{"compound": "C2ClNO", "space_group": "P-1", "method": "rVV10", "wavenumber of the lowest-lying optical phonon at the Brillouin zone centre (negative if imaginary) [cm⁻¹]": 58.28}
{"compound": "In3GaPSb3", "space_group": "R3m", "system": "at 2 GPa", "method": "PET-OMat-S (machine-learned potential)", "wavenumber of the lowest-lying optical phonon at the Brillouin zone centre (negative if imaginary) [cm⁻¹]": 24.32}
{"compound": "ordered Ta₀.₅Nb₀.₅", "space_group": "Cmme", "method": "r2SCAN+SOC", "DOS within ~0.2 eV of EF [states/eV per atom]": 1.415, "⟨vF⟩ [10⁵ m/s]": 4.361}
{"compound": "Rb2CdF2Cl2", "space_group": "I4/mmm", "system": "at 6 GPa", "method": "GGA-PBEsol", "wavenumber of the lowest-lying optical phonon at the Brillouin zone centre (negative if imaginary) [cm⁻¹]": 58.70, "average ε∞": 2.890, "long-wavelength index of refraction (isotropic average)": 1.700, "optical birefringence (extraordinary minus ordinary)": 0.069}
{"compound": "AgTlTe", "space_group": "P4/nmm", "method": "rMS-RPBEl", "harmonic mean of the directional hole effective masses [m0]": 0.420}
{"compound": "Li₂RaSiSe₄", "space_group": "I4̄2m", "method": "r²SCAN", "harmonic mean of the directional hole effective masses [m0]": 0.834}
{"compound": "ordered Sc₀.₈Ga₀.₂N", "space_group": "Immm", "method": "GGA-PBEsol", "remark": "without LO-TO splitting", "highest phonon wavenumber at q = 0 (without LO–TO splitting) [cm⁻¹]": 659}
{"compound": "ordered In₀.₅Ga₀.₅SeI", "space_group": "Cm", "method": "TASK", "harmonic mean of the directional hole effective masses [m0]": 0.707}
{"compound": "Si₃GeSn₂", "space_group": "P3m1", "method": "GAM", "remark": "doubtful: the gap is so narrow that the bands may be crossed or inverted", "calculated minimum direct energy gap [eV]": 0.037}
{"compound": "zinc-blende CdSe", "space_group": "F-43m", "method": "GGA-PBEsol", "V/N [Å^3/atom]": 28.1, "experimental value": "CdSe (P63mc): volume 28.05 Å³/atom (diffraction)"}
{"compound": "Ra₄SO₃", "space_group": "C2/m", "method": "r²SCAN", "V/N [Å^3/atom]": 27.5}
{"compound": "ordered Cs₀.₅K₀.₅MgSb₀.₂₅As₀.₇₅", "space_group": "I4mm", "system": "-1.5% isotropic strain within the (001) plane", "method": "DD-r2SCANH", "calculated Eg [eV]": 2.06}
{"compound": "ordered In₀.₆Al₀.₄As₀.₂Sb₀.₈", "space_group": "R3m", "method": "PET-OMat-S (machine-learned potential)", "stiffness matrix element C44 [GPa]": 19.32, "ν_VRH": 0.289, "Vickers hardness predicted by an empirical model [GPa]": 3.232, "longitudinal wave velocity of the polycrystalline aggregate [km s⁻¹]": 3.837, "shear sound speed (polycrystalline) [km s⁻¹]": 2.089, "Debye characteristic temperature from elastic data [K]": 217.3}
{"compound": "YMnIrGe₂", "space_group": "F222", "method": "r2SCAN+rVV10", "DOS within ~0.4 eV of EF [states/eV per atom]": 0.412, "spin polarisation of the electronic states near the Fermi level [%]": 47.13, "maximum site-projected spin moment [μB]": 3.554}
{"compound": "WZ gallium(III) arsenide", "system": "-1% isotropic strain within the (112̄0) plane", "method": "r²SCAN", "V/N [Å^3/atom]": 22.4, "experimental value": "unstrained GaAs (F-43m): volume 22.59 Å³/atom (diffraction)"}
{"compound": "SrPdSb", "space_group": "P6₃/mmc", "method": "r2SCAN+SOC", "heat of formation [eV atom⁻¹]": -1.01}
{"compound": "perovskite KMgF3", "space_group": "Pm-3m", "method": "HSE06", "calculated minimum direct energy gap [eV]": 9.764}
{"compound": "ZnPtAs", "space_group": "F4̄3m", "method": "AM05", "heat of formation [eV atom⁻¹]": -0.32}
{"compound": "CaZn₇O₈", "space_group": "P3m1", "system": "+1.5% isotropic strain within the (101̄0) plane", "method": "r²SCAN", "remark": "without LO-TO splitting", "highest phonon wavenumber at q = 0 (without LO–TO splitting) [cm⁻¹]": 553}
{"compound": "CaRh₂O₆", "space_group": "P3̄1m", "method": "GGA-PBEsol", "remark": "without LO-TO splitting", "highest phonon wavenumber at q = 0 (without LO–TO splitting) [cm⁻¹]": 618}
{"compound": "CaSnSSe", "space_group": "Pmm2", "method": "GGA-PBEsol", "Voigt–Reuss–Hill shear modulus [GPa]": 27.44, "polycrystalline Young's modulus (Hill) [GPa]": 69.54, "ν_VRH": 0.267, "longitudinal wave velocity of the polycrystalline aggregate [km s⁻¹]": 4.359, "shear sound speed (polycrystalline) [km s⁻¹]": 2.457, "Debye characteristic temperature from elastic data [K]": 279.6}
{"compound": "MoTaW₄", "space_group": "Cmmm", "method": "LAK", "DOS within ~0.2 eV of EF [states/eV per atom]": 0.340}
{"compound": "TiMo", "space_group": "Cmme", "method": "GGA-PBEsol", "V/N [Å^3/atom]": 15.8}
{"compound": "rhombohedral Bi", "space_group": "R-3m", "method": "HSE12s", "calculated Eg [eV]": 0.00, "experimental value": "smallest direct gap 0.01 eV (semimetal, gap at L point, approximate)"}